First-principles data

formula	symmetry	system	theory	remark	formation energy [eV/atom]	measured
GaGeP	P3m1	-	HSE06	doubtful: it includes the strain energy of another functional's geometry	-0.30	-
Hf3Zr3RhSb2	P-62m	-	HSE06	doubtful: it includes the strain energy of another functional's geometry	-0.79	-
Rb2ReF6	P-3m1	-	AM05	doubtful: it includes the strain energy of another functional's geometry	-2.56	-
C4H10Se	P1	-	MS-PBEl	doubtful: it includes the strain energy of another functional's geometry	-0.15	-
IrCoNi4Al6	I4mm	-	OFR2	-	-0.69	-
Au4CuAg4	I-42m	-	HSE06	-	0.08	-
ZrPdGe	Pnma	-	HSE06	-	-1.08	-
Al2B5N4As3	R3m	-	PET-MAD-S 1.6 (machine-learned potential)	doubtful: it includes the strain energy of another functional's geometry	-0.25	-
WMo4Si3	I4/mcm	-	PBEsol	-	-0.42	-
CsIH6	R-3m	-	rSCAN	-	0.69	-
Cs2InBiI6	R3	-	PBEsol	-	-1.11	-
SnGe8Si3	P3m1	-	WC	doubtful: it includes the strain energy of another functional's geometry	0.06	-
Ti3Ag3Au	Cmcm	Cmcm site ordering, fraction of unlike pairs = 56%	PBEsol	-	-0.16	-
ordered Cd0.8Zn0.2S	R3m	-	PBEsol	-	-0.64	-
ScCo2Al5	I4/mmm	-	PBEsol	-	-0.52	-
C6H2Cl2N2O	P212121	-	r2SCAN+rVV10	doubtful: it includes the strain energy of another functional's geometry	0.04	-
BaCaAsBr	R-3m	-	SevenNet-0 (machine-learned potential)	-	-1.62	-
Hf2GaSi2	Immm	-	PBEsol	-	-0.66	-
Al7P3As3Sb	Imm2	-	PET-OMAD-S (machine-learned potential)	-	-0.42	-
ScTa2Ga4	I4/mmm	-	r2SCAN	-	-0.42	-
Fe4Co3Mn	I4/mmm	-	MACE-MPA-0 (machine-learned potential)	-	0.01	-
NaUS4	R-3m	-	MS-PBEl	-	-0.75	-
Ba2NiPtSe6	P-3m1	-	HSE06	doubtful: it includes the strain energy of another functional's geometry	-1.02	-
ScSeF	Pmmn	-	rev-vdW-DF2	-	-2.66	-
CdBi2O6	P-31m	-	PBEsol	-	-0.92	-
Fe4PtPd	F-43m	-	PBEsol	-	-0.05	-
SrNiPdSi	P-6m2	-	BEEF-vdW	doubtful: it includes the strain energy of another functional's geometry	-0.54	-
Sr2In6Ge	P-3m1	-	LDA	-	-0.35	-
Pb7Se6Te	C2/m	-	LDA	doubtful: it includes the strain energy of another functional's geometry	-0.47	-
FeGa3	P42/mnm	-	PET-OMat-S (machine-learned potential)	-	-0.23	formation enthalpy = -99.2 kJ/mol (powder, 298 K, direct synthesis calorimetry)
ordered Sc2Te0.75Se0.25	Amm2	-	LDA	doubtful: it includes the strain energy of another functional's geometry	-0.93	-
Na3MnO4	I-42m	-	PBEsol	-	-1.64	-